* CoSi in F-43m: WC (remark: doubtful: it includes the strain energy of another functional's geometry) formation energy per atom 0.37 eV atom⁻¹ [expt.: CoSi (FeSi type, P213): formation enthalpy = -24 kcal/mol]
* cubic CsPbBr₃, uniaxial strain ε = +3% along [110]: DFT-LDA harmonic average of the effective mass of holes over crystal directions 0.154 m0 [expt.: unstrained CsPbBr3 (Pnma): hole mass = 0.26 m_e (angle-resolved photoelectron spectroscopy)]
* KLaZr₂O₆ in Amm2, #38: SevenNet-0 (machine-learned potential) lowest zone-center optical phonon frequency (negative if imaginary) -28.31 cm-1
* Bi₂TeI in R3̄m, #166, -1.5% isotropic strain within the (0001) plane: PBE+D3(BJ) E(ε) − E(0) 2.400 meV atom⁻¹, avg. in-plane stress (+ = tension) -0.726 GPa
* ordered AlP₀.₈₇₅As₀.₁₂₅ in Cm, #8: DFT (PBE) volume per atom 21.2 Å³ per atom
* CaMnPb in P4/nmm, #129: DFT (PBEsol) (remark: not the ground state) density of states within about 0.2 eV of the Fermi energy 0.840 states/eV per atom, electron spin polarization in an energy window around EF -33.88 %, highest spin moment of any atom 3.620 μB
* cubic perovskite PbSnO₃ in Pm3̄m, #221: HSEsol computed lowest direct bandgap 3.599 eV [expt.: PbSnO3 (Fd-3m): band gap = 2.8 eV (powder, UV-vis diffuse reflectance)]
* Cd2AsBr in R3m: DFT (PBEsol) computed band gap 0.00 eV
* Cd₂AsCl in R3m, #160, +2.4% isotropic strain within the (0001) plane: DFT (PBEsol) lattice strain perpendicular to the (0001) planes -2.180 %
* TlAlH4 in C2/c: DFT (PBE) (remark: without LO-TO splitting) top zone-centre optical mode 1725 cm-1
* TiMo4Te6Se4 in P3m1: rev-vdW-DF2 crystallographic density Dx 7.149 g/cc, mean nearest-neighbor separation 2.660 Å, cell parameter a 3.469 Å, lattice constant c 33.73 Å, mean distance between the molybdenum site and the 6 closest atoms 2.660 Å
* RbLuSbI in R3m, at 4 GPa: SevenNet-0 (machine-learned potential) volume per atom 33.9 Å³ per atom
* CsRe₂P₂ in I4/mmm, #139: DFT (r2SCAN) density of states within about 0.2 eV of the Fermi energy 0.655 states/eV per atom
* ordered Sn₀.₅Ge₀.₅Se, freestanding sheet, uniaxial strain of +2% parallel to the shortest primitive vector, no Poisson relaxation: DFT (PBE) lowest zone-center optical phonon frequency (negative if imaginary) 59.01 cm-1
* SrNbO3 in Imma: DFT (PBE) density of states within about 0.2 eV of the Fermi energy 0.272 states/eV per atom
* hexagonal BN, +2% isotropic strain within the (0001) plane: DFT-LDA electron band mass 0.50 m0